Simulation summary

According to GFN1-xTB (tight binding), B4P3Sb (Amm2) (+1.5% uniaxial strain along [100]) has a strain-induced change in total energy of 2.576 meV per atom and a uniaxial stress (tension positive) of 4.158 GPa. At the r²SCAN level, the zinc selenide ZnSe (uniaxially strained by +1.5% along [111]) shows a lattice constant a of 5.680 Å, a mass density of 5.233 g/cm3, an average nearest-neighbor distance of 2.456 Å, a minimum first-shell distance around Zn of 2.456 Å, a longest Zn bond length in the first coordination shell of 2.470 Å and a mean transverse strain ε_trans of -0.353 %. As measured, unstrained ZnSe (F-43m) has a density of 5.27 g/cm³ (300 K). As measured, unstrained ZnSe (zinc blende, F-43m) has a = 5.65 Å. At the LDA level, the hafnium selenide HfSe₃ (P2₁/m) (uniaxially strained by -1.5% along [010]) (remark: doubtful: the gap is so narrow that the bands may be crossed or inverted) shows a theoretical electronic band gap of 0.07 eV. In experiments on unstrained HfSe3 (ZrSe3 type, P21/m), the optical gap is 1.02 eV (diffuse reflectance spectroscopy). According to r²SCAN, NaLuSb₂O₆ (R3) (remark: doubtful: two programs disagree under PBEsol) has a direction-averaged hole mass mh (harmonic mean) of 1.743 mₑ. According to HISS, intermetallic Ni₃In₂Bi (P6̄m2) has a minimum optical phonon frequency ω_min at the Γ point (imaginary modes negative) of 85.34 1/cm. According to GGA-PBEsol, the molybdenum indium antimonide Mo₂In₃Sb (Fmm2) has an enthalpy of formation of 0.13 eV atom⁻¹. According to rev-vdW-DF2, HgN2 (C2/m) has a volume per atom of 26.0 Å³/atom. At the PET-OMAD-S (machine-learned potential) level, Mg₂Cd₄Se₃STe₂ (P1) shows a bulk modulus K of 46 GPa. According to r²SCAN, YScO₂H₂ (P4̄m2) has an enthalpy of formation of -2.43 eV atom⁻¹. According to GW (G0W0@PBE), the gallium tantalum oxide GaTaO₄ (Cmmm) (+3% strain along the [100] axis, no transverse cell relaxation) has a theoretical electronic band gap of 3.30 eV. As measured, unstrained GaTaO4 (P2/c) has a band gap of 4.61 eV (powder, diffuse reflectance). At the MACE-MPA-0 (machine-learned potential) level, monoclinic Ba₂BiTaO₆ shows a volume per atom of 16.3 Å³/atom. At the HSE level, intermetallic Ir₅Cd (P4/mmm) (at the lattice parameters of Pt₅Cd) shows a density of states N(E) averaged over approximately EF ± 0.2 eV of 0.734 states/eV per atom. According to PET-OMAD-S (machine-learned potential), intermetallic TaRh (P4/mmm) has an elastic stiffness constant C44 of 95.73 GPa, a Voigt-Reuss-Hill Poisson ratio ν_VRH of 0.345, a longitudinal wave speed cL in a polycrystal of 4.728 km s⁻¹, a transverse sound velocity vt of the polycrystalline aggregate of 2.299 km s⁻¹ and a Debye temperature (elastic) of 309.3 K. According to LDA, MoWRh6 (P-6m2) has a density of states N(E) averaged over approximately EF ± 0.4 eV of 0.739 states/eV per atom and an excess enthalpy over a mechanical mixture of P63/mmc WRh₃ and P63/mmc MoRh₃ of -0.555 meV per atom. At the HSEsol level, SnGe₈Pb₃ (Pmm2) shows a volume per atom of 27.3 Å³/atom. According to r²SCAN, Zn₂PCl₂ (C2/m) (at the lattice parameters of Hg₂PCl₂) has a minimum optical phonon frequency ω_min at the Γ point (imaginary modes negative) of -59.20 1/cm, a ⟨ε∞⟩ of 5.127 and a directionally averaged long-wavelength refractive index of 2.264. At the SOGGA level, intermetallic ScHfAu₄ (P4/mmm) shows a volume per atom of 17.6 Å³/atom. At the r2SCAN+D3(BJ) level, RbGaSbH (P3m1) (remark: doubtful) shows a ⟨ε∞⟩ of 8.020 and a directionally averaged long-wavelength refractive index of 2.832. At the HSE level, Zn2GaPN4 (I-4) (+3% biaxial strain in the (001) plane) (remark: without LO-TO splitting) shows a highest-frequency Γ mode without LO–TO splitting of 885 1/cm. At the HSE level, ordered MnS₀.₈Se₀.₂ (Cm) (remark: not the ground state) shows an enthalpy of formation of -1.12 eV atom⁻¹. According to GAM, the indium gallium aluminum antimonide In₂GaAl₂Sb₅ (R3m) (at 2 GPa) has a volume per atom of 32.3 Å³/atom. According to MACE-MPA-0 (machine-learned potential), the scandium aluminum silver selenide Sc₃Al₂AgSe₈ (R3m) has a minimum optical phonon frequency ω_min at the Γ point (imaginary modes negative) of 51.47 1/cm. At the r²SCAN level, intermetallic ScCu₄Ga (F4̄3m) shows a volume per atom of 13.6 Å³/atom. According to Hartree-Fock, Zn2Sb2O7 (C2/m) has a Debye temperature (elastic) of 367.3 K. According to HSE, the lanthanum silicide LaSi₂ (I4₁/amd) (at the lattice parameters of YSi₂) has a density of states N(E) averaged over approximately EF ± 0.2 eV of 0.278 states/eV per atom. At the HSE level, the neodymium osmium aluminum boride NdOs₂Al₂B (P4/mmm) shows a density of states N(E) averaged over approximately EF ± 0.2 eV of 0.817 states/eV per atom, an electron spin polarization in an energy window around EF of 61.75 % and a maximum site-projected spin moment of 3.363 μB. At the PET-MAD-S 1.6 (machine-learned potential) level, the silver indium gallium oxide Ag₄In₃GaO₈ (P3̄m1) shows a minimum optical phonon frequency ω_min at the Γ point (imaginary modes negative) of 13.57 1/cm, an orientation-averaged phonon thermal conductivity at room temperature of 9.199 W/(m K), a 300 K lattice thermal conductivity (LTC) transverse to the c axis of 8.224 W/(m K), a c-axis lattice thermal conductivity at room temperature of 11.15 W/(m K) and a directionally averaged lattice thermal conductivity at room temperature without isotope scattering of 9.242 W/(m K). At the LDA level, the cesium tin phosphide Cs₂SnP₂ (Ibam) shows a theoretical electronic band gap of 1.14 eV. At the PET-OMat-S (machine-learned potential) level, the indium phosphide InP (P6₃/mmc) (at 2 GPa) shows a minimum optical phonon frequency ω_min at the Γ point (imaginary modes negative) of 65.66 1/cm. According to GGA-PBEsol, NaCdPO₄ (I4̄) (biaxially strained by +1.5% in the (100) plane) has a theoretical electronic band gap of 3.09 eV. According to GGA-PBEsol, Na2ScGaS4 (I-4) has a volume per atom of 24.3 Å³/atom. At the GGA-PBEsol level, BaSr₂CaTa₂O₉ (P3̄m1) shows a ⟨ε∞⟩ of 4.480, a directionally averaged long-wavelength refractive index of 2.117 and an extraordinary minus ordinary refractive index of -0.039.